Computed values

| Formula | Space group | System | Theory | Remark | Result | lab value |
|---|---|---|---|---|---|---|
| Sn3Se4S2 | - | two-dimensional structure, uniaxial strain εyy = +1%, y in-plane and ⊥ shortest lattice vector | HSE06@PBE | - | E_vac − E_CBM 5.1 eV | - |
| zinc-blende InP | F-43m | - | AM05 | - | Hill-averaged Poisson ratio 0.280; Vickers hardness predicted by an empirical model 5.030 GPa; polycrystalline longitudinal sound velocity 4.820 km/s; aggregate shear-wave velocity VS 2.665 km/s; Debye temperature derived from elastic moduli 299.1 K | Poisson's ratio 0.292 (isotropic average of measured elastic constants), microindentation hardness 4.1 GPa, longitudinal speed of sound 5.16 km/s, transverse speed of sound 3.103 km/s (zincblende, 300 K, one of two shear modes), Debye temperature 420 K |
| Fe-Co-Pt-Ni compound FeCo3PtNi3 | P-4m2 | - | GGA-PBEsol | - | V/N 11 Å3/atom | - |
| AlNbAs2Cl2 | P2/m | at a pressure of 2 GPa | PBE+D3(BJ) | doubtful | D(E) averaged from about 0.2 eV below to about 0.2 eV above EF 0.475 states/eV per atom | - |
| CoNiSi | F-43m | - | r²SCAN | - | net magnetic moment μ 0.6 μB per atom | - |
| HfPtS2Te2 | - | two-dimensional structure | GGA-PBEsol | - | cell parameter a 3.734 Å; unit cell dimension b 6.122 Å; nearest-neighbor distance averaged over all atoms 2.514 Å; thickness between the outermost atoms 3.337 Å; distance from tellurium to the furthest atom in its first coordination sphere 2.872 Å | - |
| Li3Cr4O8 | R-3m | - | PBE+U | - | V/N 10 Å3/atom | - |
| BiSb3S6 | - | two-dimensional structure, uniaxial strain εyy = +0.5%, y in-plane and ⊥ shortest lattice vector | PBE0@PBE | - | computed minimum direct band gap 2.970 eV | - |
| GeCrTe3 | - | two-dimensional structure | GGA-PBE | - | E_vac − E_CBM 4.6 eV | - |
| tetragonal ZnF2 | - | - | GGA-PBEsol | doubtful | directional harmonic mean hole mass ⟨1/mh*⟩⁻¹ 3.017 m_0 | - |
| half-Heusler ScNiSb | F-43m | - | GGA-PBEsol | without LO-TO splitting | highest-frequency Γ mode without LO–TO splitting 248 cm-1 | - |
| alpha-NiS | - | - | LDA | - | V/N 13 Å3/atom | volume 13.71 Å³/atom (300 K, diffraction) |
| PtH | Fm-3m | - | GGA-PBE | - | V/N 9 Å3/atom | - |
| full-Heusler MnPd2Ge | - | - | PW91 | - | D(E) averaged from about 0.2 eV below to about 0.2 eV above EF 0.492 states/eV per atom; Fermi-surface average of vF 5.672 10⁵ m/s; electron spin polarization in an energy window around EF -11.09 %; largest local spin magnetic moment μ_spin 3.707 μ_B | - |
| As | Cmce | uniaxial [001] strain of -1.5% | LDA (VWN) | - | D(E) averaged from about 0.2 eV below to about 0.2 eV above EF 0.100 states/eV per atom | - |
| cesium potassium cobalt oxide Cs3K3CoO4 | P6_3mc | - | PBE+U | - | net magnetic moment μ 0.0 μB per atom | - |
| WMoSe4 | P-6m2 | -0.8% biaxial strain in the (0001) plane | GFN1-xTB (tight binding) | - | electron effective mass m* 0.74 m_0 | - |
| scandium indium aluminum nitride Sc2In2AlN5 | R3m | - | GGA-PBE | - | electron effective mass m* 0.60 m_0 | - |
| potassium chromium sulfide KCrS2 | R-3m | -1.2% isotropic strain within the (0001) plane | r²SCAN | - | V/N 20 Å3/atom | unstrained KCrS2 (R-3m): volume 19.99 Å³/atom (diffraction) |
| 15R-ZnS | - | uniaxial [1-100] strain of +0.5% | SevenNet-0 (machine-learned potential) | - | E_strained − E_unstrained 0.136 meV/atom; axial stress under uniaxial loading (tensile positive) 0.429 GPa | - |
| Ge4S2SeTe | Pm | +2% biaxial strain in the (001) plane | LDA | doubtful | E_strained − E_unstrained 5.543 meV/atom | - |
| wurtzite CdSe | - | - | AM05 | without LO-TO splitting | highest-frequency Γ mode without LO–TO splitting 181 cm-1 | - |
| Pb3GeSn2 | P3m1 | - | GGA-PBE | - | D(E) averaged from about 0.2 eV below to about 0.2 eV above EF 0.208 states/eV per atom | - |
| SiO2 | P6222 | - | LDA | doubtful: it includes the strain energy of another functional's geometry | relative energy E_rel (reference: P213 structure) -2.74 meV/atom | - |
| Hf3Si3N8 | R3 | - | r²SCAN | - | electron effective mass m* 0.91 m_0 | - |
| InTe | - | sheet, -1% biaxial strain in its plane | GGA-PBE | - | E_vac − E_CBM 3.9 eV | - |
| PbHgSeTe | R3m | at 0.5 GPa | r²SCAN | - | ΔV/V0 -3.923 % | - |
| cadmium manganese telluride CdMnTe2 | Cm | uniaxial [100] strain of +3% | GGA-PBE | doubtful | directional harmonic mean hole mass ⟨1/mh*⟩⁻¹ 0.308 m_0 | - |
| cubic V3Si | - | - | MS2 | doubtful: it includes the strain energy of another functional's geometry | enthalpy of formation -0.4 eV atom⁻¹ | formation enthalpy -150.62 kJ/mol (298 K) |
| Fe-Co-Ni compound Fe3CoNi2 | C2/m | +2% [001] uniaxial strain, lateral dimensions fixed | EAM (force field) | - | E_strained − E_unstrained 3.165 meV/atom; axial stress under uniaxial loading (tensile positive) 4.282 GPa | - |
| chromium sulfide CrS2 | P-3m1 | uniaxial [1-100] strain of +1.2% | LDA | - | D(E) averaged from about 0.2 eV below to about 0.2 eV above EF 0.675 states/eV per atom; Fermi-surface average of vF 2.663 10⁵ m/s; electron spin polarization in an energy window around EF 84.55 %; largest local spin magnetic moment μ_spin 2.183 μ_B | - |
| Si2CGe | P3m1 | +2% biaxial strain in the (0001) plane | PET-OMAD-S (machine-learned potential) | - | V/N 16 Å3/atom | - |